Computed values

In the lab, TiAg (P4/mmm) shows a volume of 17.17 Å³/atom (diffraction). EAM (force field) predicts that tetragonal TiAg [P4/mmm] has a volume of 17.7 Å³/atom.
HSE06 predicts that SrCu [P63/mmc] has a volume of 32.2 Å³/atom.
PET-MAD-S 1.6 (machine-learned potential) predicts that cubic Rh7Ag [Fm-3m] (under biaxial strain of -2.4% in the (001) plane) has a volume of 13.7 Å³/atom.
PBEsol predicts that tetragonal PbGe4SiN8 [I-4] has a volume of 12.0 Å³/atom.
PBEsol predicts that B8N3As4Sb [P3m1] has a volume of 11.3 Å³/atom.
r2SCAN gives cubic La3Au3Bi4 [I-43d] (at 0.5 gigapascals) a volume of 27.9 Å³/atom.
PBEsol gives monoclinic V2Au [C2/m] (under biaxial strain of +1% in the (100) plane) a volume of 14.4 Å³/atom.
Experiment gives C6H2Cl2O4 (P21/c) at ambient pressure a volume of 12.31 Å³/atom (100 K, diffraction). HSE06+D3(BJ) gives monoclinic C6H2Cl2O4 [P21/c] (at 6 gigapascals) a volume of 10.1 Å³/atom.
MS0 predicts that tetragonal MgBeGe2P4 [I-4] has a volume of 19.6 Å³/atom.
CHGNet 0.3.0 (machine-learned potential) predicts that tetragonal CdCoOS [P4/nmm] has a volume of 17.3 Å³/atom.
SevenNet-0 (machine-learned potential) predicts that orthorhombic Fe3PtNi2 [Cmmm] has a volume of 12.0 Å³/atom.
r2SCAN gives monoclinic In3Al2PSb4 [C2] a volume of 30.5 Å³/atom.